Relaxed structures from a DFT study of F on O's site in La2O3 (Ia-3)

They can include metastable forms and reference structures, such as a clean host or a free molecule. Learned potentials proposed many of the starting structures, and made any amorphous part.

A periodic cell (FLa32O47, net moment 1 μB), relaxed in HSE06:
80
Lattice="0 0 -11.3787 0 11.3787 0 11.3787 0 0" pbc="T T T"
La 2.851 3.184 -11.373
La 8.53 8.202 -11.376
La 2.854 8.842 -11.362
La 5.7 11.374 -11.375
La 0.003 5.707 -11.344
O 4.114 1.456 -10.215
O 7.29 4.22 -10.229
O 1.582 7.165 -10.197
O 9.803 9.919 -10.227
O 10.22 1.575 -9.925
O 1.16 4.098 -9.905
O 6.851 7.262 -9.92
O 4.533 9.795 -9.916
O 7.159 1.154 -9.807
O 4.239 4.524 -9.805
O 9.915 6.864 -9.777
O 1.464 10.229 -9.779
La 5.702 2.852 -8.874
La 0.009 8.514 -8.862
La 8.851 11.368 -8.558
La 3.184 0.009 -8.527
La 2.526 5.692 -8.534
La 8.224 5.678 -8.529
La 0.012 2.835 -8.202
La 5.696 8.529 -8.209
O 9.941 4.488 -7.254
O 4.242 6.858 -7.277
O 7.151 10.215 -7.27
O 1.466 1.153 -7.215
O 6.874 4.104 -7.167
O 10.205 9.764 -7.164
O 4.543 1.61 -7.148
O 1.184 7.262 -7.135
O 9.801 1.415 -6.854
O 1.629 4.203 -6.924
O 7.293 7.152 -6.868
O 4.11 9.924 -6.858
La 11.338 11.26 -5.787
La 2.877 2.589 -5.697
La 8.537 3.161 -5.69
La 5.719 5.694 -5.694
La 2.856 8.201 -5.686
La 8.519 8.83 -5.683
La 5.682 11.374 -5.692
La 0.085 5.604 -5.609
O 4.219 4.208 -4.599
O 7.254 1.445 -4.528
O 9.807 7.132 -4.506
O 1.591 9.95 -4.526
F 1.058 1.477 -4.229
O 10.158 4.062 -4.198
O 4.532 7.255 -4.232
O 6.843 9.778 -4.23
O 4.166 1.168 -4.11
O 7.167 4.525 -4.105
O 1.477 6.927 -4.086
O 9.914 10.208 -4.138
La 5.697 2.843 -3.187
La 11.377 8.528 -3.171
La 3.133 5.617 -2.904
La 8.858 5.692 -2.847
La 2.56 11.312 -2.795
La 8.206 11.375 -2.849
La 0.019 2.969 -2.472
La 5.678 8.501 -2.514
O 9.927 1.16 -1.594
O 7.15 6.848 -1.588
O 4.222 10.208 -1.584
O 6.858 1.57 -1.466
O 4.523 4.093 -1.484
O 1.466 4.583 -1.466
O 10.212 7.282 -1.45
O 1.182 9.792 -1.45
O 1.601 1.472 -1.222
O 9.825 4.229 -1.158
O 4.103 7.145 -1.151
O 7.27 9.911 -1.165
La 0.002 0.007 -0.011
La 8.542 2.505 -0.014
La 5.684 5.685 -0.015

A periodic cell (FLa32O47, charge +1), relaxed in DD-RSH-CAM with forces of up to 0.23 eV/Å left:
80
Lattice="0 0 -11.3787 0 11.3787 0 11.3787 0 0" pbc="T T T"
La 8.516 2.496 -11.368
La 0.006 5.708 -11.361
La 2.85 8.855 -11.366
La 5.697 11.376 -11.375
O 4.103 1.46 -10.227
O 7.27 4.225 -10.224
O 1.581 7.155 -10.214
O 9.802 9.919 -10.224
O 10.218 1.574 -9.916
O 1.164 4.105 -9.915
O 6.853 7.263 -9.922
O 4.523 9.798 -9.92
O 7.154 1.158 -9.807
O 4.226 4.523 -9.809
O 9.918 6.854 -9.799
O 1.462 10.224 -9.797
La 5.701 2.855 -8.894
La 0.005 8.522 -8.889
La 8.857 11.374 -8.556
La 2.514 5.692 -8.541
La 8.197 5.686 -8.538
La 3.186 11.37 -8.547
La 0.002 2.843 -8.193
La 5.69 8.526 -8.206
O 9.923 4.515 -7.265
O 4.226 6.854 -7.267
O 7.151 10.212 -7.269
O 1.474 1.163 -7.221
O 4.539 1.604 -7.167
O 6.855 4.105 -7.157
O 1.162 7.27 -7.153
O 10.22 9.786 -7.16
O 9.808 1.434 -6.852
O 1.601 4.218 -6.854
O 7.272 7.151 -6.857
O 4.111 9.92 -6.862
La 2.943 2.539 -5.779
La 11.329 11.278 -5.784
La 8.533 3.176 -5.694
La 0.005 5.691 -5.692
La 5.702 5.696 -5.695
La 2.85 8.197 -5.697
La 8.513 8.857 -5.69
La 5.692 11.365 -5.696
O 4.116 4.224 -4.552
O 7.25 1.459 -4.53
O 9.798 7.147 -4.525
O 1.58 9.963 -4.52
F 1.127 1.622 -4.249
O 10.244 4.078 -4.218
O 4.525 7.269 -4.229
O 6.847 9.796 -4.233
O 4.166 1.178 -4.133
O 7.162 4.518 -4.112
O 1.464 6.869 -4.112
O 9.922 10.222 -4.134
La 5.686 2.845 -3.185
La -0.001 8.532 -3.178
La 8.189 0.002 -2.851
La 3.186 5.696 -2.849
La 8.868 5.699 -2.85
La 2.562 11.309 -2.789
La 5.701 8.517 -2.508
La 11.314 2.917 -2.419
O 9.91 1.179 -1.58
O 1.449 4.538 -1.575
O 7.159 6.847 -1.591
O 4.222 10.213 -1.591
O 6.844 1.575 -1.468
O 4.518 4.111 -1.476
O 10.214 7.272 -1.465
O 1.18 9.793 -1.458
O 1.577 1.466 -1.237
O 9.808 4.221 -1.156
O 4.109 7.153 -1.17
O 7.267 9.916 -1.173
La 2.848 3.188 -0.007
La 5.689 5.691 -0.007
La 8.529 8.197 -0.002
La 11.376 11.376 -0.002

A periodic cell (FLa32O47, charge -1), relaxed in DD-RSH-CAM:
80
Lattice="0 0 -11.3787 0 11.3787 0 11.3787 0 0" pbc="T T T"
La 8.531 8.202 -11.373
La 2.852 8.859 -11.354
La -0.001 5.711 -11.335
O 4.12 1.463 -10.218
O 7.3 4.22 -10.231
O 1.575 7.174 -10.19
O 9.793 9.918 -10.213
O 10.21 1.572 -9.926
O 1.16 4.101 -9.906
O 6.864 7.264 -9.918
O 4.534 9.808 -9.912
O 7.163 1.154 -9.82
O 4.243 4.523 -9.813
O 9.913 6.875 -9.766
O 1.46 10.232 -9.766
La 5.707 2.851 -8.882
La 0.014 8.513 -8.856
La 8.85 11.369 -8.559
La 3.193 0.024 -8.52
La 2.528 5.695 -8.534
La 8.229 5.672 -8.529
La 0.014 2.832 -8.203
La 5.7 8.527 -8.21
O 9.94 4.449 -7.258
O 4.256 6.862 -7.28
O 7.155 10.2 -7.279
O 1.458 1.151 -7.21
O 4.583 1.585 -7.174
O 6.884 4.111 -7.174
O 10.2 9.759 -7.164
O 1.225 7.271 -7.142
O 1.638 4.196 -6.965
O 9.798 1.401 -6.858
O 7.305 7.153 -6.881
O 4.115 9.923 -6.869
La 11.337 11.248 -5.792
La 5.675 0.003 -5.704
La 8.536 3.161 -5.69
La 5.732 5.698 -5.696
La 2.861 8.2 -5.684
La 8.521 8.826 -5.678
La 2.827 2.611 -5.648
La 0.108 5.577 -5.581
O 4.275 4.188 -4.655
O 7.251 1.442 -4.526
O 9.797 7.139 -4.468
O 1.594 9.95 -4.524
F 0.988 1.396 -4.202
O 10.106 4.066 -4.19
O 4.533 7.245 -4.235
O 6.843 9.764 -4.234
O 4.169 1.139 -4.133
O 7.163 4.525 -4.103
O 1.48 6.968 -4.085
O 9.909 10.2 -4.148
La 5.688 2.838 -3.203
La 11.376 8.534 -3.171
La 3.107 5.562 -2.953
La 8.859 5.691 -2.842
La 2.549 11.332 -2.795
La 8.195 11.365 -2.85
La 0.072 3.008 -2.499
La 5.662 8.495 -2.502
O 9.897 1.111 -1.578
O 7.147 6.859 -1.585
O 4.21 10.224 -1.585
O 6.856 1.567 -1.472
O 4.536 4.118 -1.499
O 1.48 4.625 -1.414
O 10.208 7.291 -1.437
O 1.184 9.802 -1.45
O 1.576 1.481 -1.191
O 9.837 4.237 -1.159
O 7.256 9.907 -1.163
O 4.13 7.187 -1.094
La 5.695 0.003 -0.002
La 11.37 0.013 -0.02
La 8.553 2.497 -0.031
La 2.853 3.198 -0.003
La 5.677 5.696 -0.023

A periodic cell (FLa32O47, net moment 1 μB), relaxed in DD-RSH-CAM:
80
Lattice="0 0 -11.3787 0 11.3787 0 11.3787 0 0" pbc="T T T"
La 5.694 0.013 -11.367
La 2.85 8.853 -11.37
La 8.501 2.497 -11.346
La 0.018 5.709 -11.347
O 4.092 1.475 -10.222
O 7.261 4.229 -10.217
O 1.591 7.154 -10.222
O 9.804 9.917 -10.222
O 10.21 1.568 -9.916
O 1.171 4.094 -9.9
O 4.215 4.568 -9.904
O 6.867 7.274 -9.932
O 4.526 9.801 -9.93
O 7.152 1.146 -9.801
O 9.929 6.86 -9.796
O 1.462 10.214 -9.804
La 0.027 8.51 -8.884
La 5.63 2.916 -8.838
La 8.854 11.377 -8.552
La 2.563 5.622 -8.474
La 8.207 5.682 -8.535
La 3.196 11.363 -8.543
La 11.377 2.843 -8.183
La 5.695 8.529 -8.209
O 9.919 4.521 -7.261
O 4.216 6.928 -7.288
O 7.168 10.197 -7.264
O 1.493 1.173 -7.243
O 4.593 1.484 -7.186
O 6.937 4.086 -7.167
O 10.235 9.784 -7.154
O 1.165 7.263 -7.145
O 7.263 7.139 -6.879
O 4.113 9.91 -6.855
O 9.815 1.429 -6.849
O 1.496 4.21 -6.809
La 3.012 2.61 -5.859
La 5.625 5.617 -5.77
La 11.352 11.292 -5.781
La 8.534 3.17 -5.684
La 11.372 5.695 -5.688
La 2.852 8.202 -5.697
La 8.508 8.843 -5.691
La 5.694 11.353 -5.689
O 7.263 1.446 -4.516
O 4.095 4.22 -4.462
O 9.779 7.155 -4.511
O 1.585 9.967 -4.517
F 1.103 1.636 -4.247
O 10.229 4.09 -4.201
O 4.505 7.262 -4.239
O 6.867 9.776 -4.224
O 4.183 1.181 -4.146
O 7.151 4.498 -4.12
O 1.45 6.879 -4.101
O 9.925 10.228 -4.137
La 5.68 2.845 -3.181
La 11.372 8.538 -3.179
La 8.852 5.699 -2.857
La 3.18 5.703 -2.847
La 2.559 11.344 -2.815
La 8.194 11.375 -2.845
La 5.696 8.516 -2.525
La 11.312 2.915 -2.419
O 9.905 1.175 -1.572
O 1.443 4.54 -1.564
O 7.165 6.864 -1.606
O 4.215 10.226 -1.609
O 6.847 1.576 -1.458
O 4.526 4.114 -1.477
O 10.219 7.271 -1.464
O 1.181 9.797 -1.465
O 1.572 1.466 -1.239
O 9.8 4.22 -1.153
O 4.12 7.168 -1.178
O 7.263 9.917 -1.167
La 2.853 3.195 -0.012
La 5.695 5.693 -0.017
La 8.537 8.201 -0.008
La 11.377 11.374 -0.001

A periodic cell (FLa32O47, net moment 1 μB), relaxed in DD-RSH-CAM with forces of up to 0.11 eV/Å left:
80
Lattice="0 0 -11.3787 0 11.3787 0 11.3787 0 0" pbc="T T T"
La 2.85 3.19 -11.373
La 8.531 8.197 -11.376
La 2.852 8.847 -11.361
La 5.7 11.373 -11.374
La 0.006 5.707 -11.345
O 4.117 1.456 -10.213
O 7.288 4.221 -10.227
O 1.578 7.165 -10.194
O 9.806 9.919 -10.224
O 10.217 1.572 -9.925
O 1.162 4.102 -9.906
O 6.853 7.259 -9.92
O 4.53 9.796 -9.916
O 7.16 1.156 -9.81
O 4.239 4.522 -9.81
O 9.916 6.865 -9.78
O 1.463 10.227 -9.78
La 5.703 2.853 -8.881
La 0.009 8.514 -8.864
La 8.857 11.369 -8.558
La 3.189 0.009 -8.527
La 2.522 5.691 -8.533
La 8.22 5.679 -8.529
La 0.012 2.836 -8.199
La 5.697 8.528 -8.205
O 9.942 4.482 -7.252
O 4.243 6.861 -7.274
O 7.153 10.213 -7.267
O 1.465 1.155 -7.21
O 4.545 1.607 -7.152
O 6.875 4.108 -7.167
O 10.209 9.772 -7.16
O 1.19 7.259 -7.135
O 9.804 1.415 -6.857
O 1.629 4.201 -6.929
O 7.29 7.152 -6.868
O 4.115 9.925 -6.861
La 11.335 11.262 -5.783
La 2.881 2.582 -5.703
La 8.537 3.167 -5.688
La 5.717 5.692 -5.694
La 2.856 8.198 -5.686
La 8.52 8.834 -5.683
La 5.683 11.374 -5.694
La 0.087 5.602 -5.607
O 4.221 4.207 -4.599
O 7.25 1.446 -4.526
O 9.809 7.132 -4.5
O 1.587 9.953 -4.522
F 1.068 1.47 -4.228
O 10.151 4.066 -4.197
O 4.529 7.252 -4.233
O 6.845 9.779 -4.231
O 4.165 1.17 -4.114
O 7.165 4.524 -4.108
O 1.478 6.933 -4.089
O 9.913 10.205 -4.14
La 5.697 2.845 -3.193
La 11.377 8.527 -3.175
La 3.138 5.619 -2.905
La 8.861 5.692 -2.847
La 2.557 11.31 -2.793
La 8.198 11.374 -2.849
La 0.015 2.968 -2.469
La 5.677 8.501 -2.509
O 9.923 1.157 -1.588
O 7.149 6.851 -1.585
O 4.219 10.208 -1.582
O 6.858 1.567 -1.466
O 4.52 4.096 -1.485
O 1.464 4.578 -1.464
O 10.21 7.279 -1.45
O 1.184 9.794 -1.449
O 1.597 1.471 -1.227
O 9.83 4.228 -1.161
O 7.265 9.909 -1.167
O 4.107 7.149 -1.148
La 0.001 0.006 -0.011
La 8.541 2.5 -0.014
La 5.684 5.686 -0.016

A periodic cell (FLa32O47, charge -1), relaxed in HSE06:
80
Lattice="0 0 -11.3787 0 11.3787 0 11.3787 0 0" pbc="T T T"
La 8.528 8.207 -11.375
La 2.853 8.848 -11.356
La 0 5.702 -11.335
O 4.112 1.466 -10.219
O 7.302 4.22 -10.229
O 1.575 7.171 -10.193
O 9.793 9.915 -10.217
O 10.212 1.577 -9.926
O 1.164 4.093 -9.905
O 6.861 7.265 -9.916
O 4.536 9.81 -9.915
O 7.161 1.154 -9.818
O 4.24 4.521 -9.81
O 9.916 6.871 -9.77
O 1.46 10.231 -9.767
La 5.706 2.85 -8.87
La 0.014 8.512 -8.847
La 8.845 11.368 -8.559
La 3.186 0.021 -8.518
La 2.535 5.698 -8.536
La 8.24 5.674 -8.529
La 0.015 2.829 -8.208
La 5.697 8.531 -8.215
O 9.944 4.455 -7.258
O 4.256 6.859 -7.278
O 7.156 10.202 -7.278
O 1.464 1.154 -7.212
O 4.575 1.59 -7.169
O 6.885 4.111 -7.173
O 10.199 9.754 -7.165
O 1.219 7.269 -7.138
O 1.637 4.202 -6.953
O 9.797 1.402 -6.854
O 7.302 7.149 -6.879
O 4.111 9.925 -6.864
La 11.343 11.247 -5.798
La 5.676 0.005 -5.704
La 8.537 3.155 -5.692
La 5.732 5.696 -5.69
La 2.859 8.21 -5.684
La 8.522 8.815 -5.679
La 2.825 2.616 -5.646
La 0.099 5.585 -5.589
O 4.26 4.189 -4.649
O 7.255 1.445 -4.526
O 9.8 7.136 -4.473
O 1.598 9.951 -4.522
F 0.987 1.413 -4.202
O 10.121 4.064 -4.193
O 4.529 7.246 -4.233
O 6.846 9.764 -4.234
O 4.162 1.141 -4.13
O 7.162 4.518 -4.096
O 1.479 6.953 -4.084
O 9.911 10.203 -4.149
La 5.68 2.832 -3.199
La 11.375 8.534 -3.166
La 3.107 5.562 -2.95
La 8.851 5.691 -2.845
La 2.555 11.335 -2.791
La 8.207 11.367 -2.849
La 0.074 3.014 -2.498
La 5.668 8.492 -2.513
O 9.903 1.121 -1.585
O 7.146 6.853 -1.586
O 4.216 10.22 -1.587
O 6.856 1.575 -1.475
O 4.537 4.113 -1.501
O 1.182 9.8 -1.45
O 1.484 4.627 -1.429
O 10.212 7.288 -1.437
O 1.578 1.488 -1.193
O 9.831 4.235 -1.16
O 7.256 9.91 -1.162
O 4.127 7.182 -1.103
La 5.694 0.009 -0.004
La 11.368 0.014 -0.021
La 8.554 2.503 -0.028
La 2.854 3.195 -0.009
La 5.675 5.695 -0.02

A periodic cell (FLa32O47, charge -1), relaxed in DD-RSH-CAM with forces of up to 0.11 eV/Å left:
80
Lattice="0 0 -11.3787 0 11.3787 0 11.3787 0 0" pbc="T T T"
La 8.524 8.215 -11.376
La 2.851 8.839 -11.368
La 0.021 5.693 -11.342
O 7.297 4.233 -10.216
O 1.579 7.154 -10.192
O 9.791 9.913 -10.21
O 4.094 1.472 -10.119
O 10.21 1.564 -9.908
O 1.152 4.091 -9.905
O 6.865 7.271 -9.915
O 4.503 9.807 -9.929
O 7.147 1.183 -9.82
O 4.248 4.519 -9.817
O 9.918 6.86 -9.779
O 1.451 10.217 -9.771
La 5.701 2.853 -8.869
La 0.008 8.509 -8.866
La 8.837 11.37 -8.565
La 2.523 5.671 -8.549
La 8.22 5.681 -8.525
La 3.184 11.377 -8.522
La 0.009 2.84 -8.199
La 5.695 8.534 -8.223
O 4.246 6.854 -7.284
O 7.156 10.2 -7.28
O 1.459 1.159 -7.208
O 6.878 4.108 -7.155
O 9.938 4.487 -7.245
O 10.213 9.769 -7.16
O 4.546 1.609 -7.149
O 1.188 7.255 -7.137
O 9.791 1.413 -6.851
O 1.626 4.201 -6.932
O 7.291 7.15 -6.864
O 4.123 9.909 -6.868
La 11.346 11.258 -5.777
La 2.88 2.571 -5.703
La 8.519 3.166 -5.668
La 5.722 5.678 -5.678
La 2.853 8.2 -5.688
La 8.524 8.835 -5.686
La 5.68 11.375 -5.7
La 0.087 5.603 -5.608
O 4.218 4.19 -4.594
O 7.241 1.437 -4.523
O 9.814 7.135 -4.503
O 1.593 9.95 -4.537
O 4.148 1.12 -4.213
F 1.062 1.466 -4.212
O 10.148 4.069 -4.198
O 4.526 7.244 -4.239
O 6.854 9.77 -4.245
O 7.168 4.535 -4.098
O 1.481 6.935 -4.091
O 9.925 10.202 -4.14
La 0.023 8.544 -3.173
La 5.631 2.772 -3.141
La 3.15 5.617 -2.903
La 8.211 0 -2.848
La 8.863 5.695 -2.85
La 2.615 0.002 -2.721
La 0.017 2.967 -2.462
La 5.687 8.493 -2.514
O 9.925 1.156 -1.59
O 7.166 6.858 -1.575
O 4.209 10.113 -1.605
O 6.954 1.595 -1.478
O 4.565 4.188 -1.5
O 1.481 4.575 -1.469
O 10.217 7.292 -1.445
O 1.184 9.808 -1.442
O 1.497 1.485 -1.177
O 9.839 4.236 -1.163
O 7.257 9.923 -1.195
O 4.109 7.147 -1.144
La 5.615 0.084 -0.083
La 2.919 3.139 -0.061
La 11.371 0.006 -0.01
La 8.55 2.504 -0.004
La 5.683 5.694 -0.016
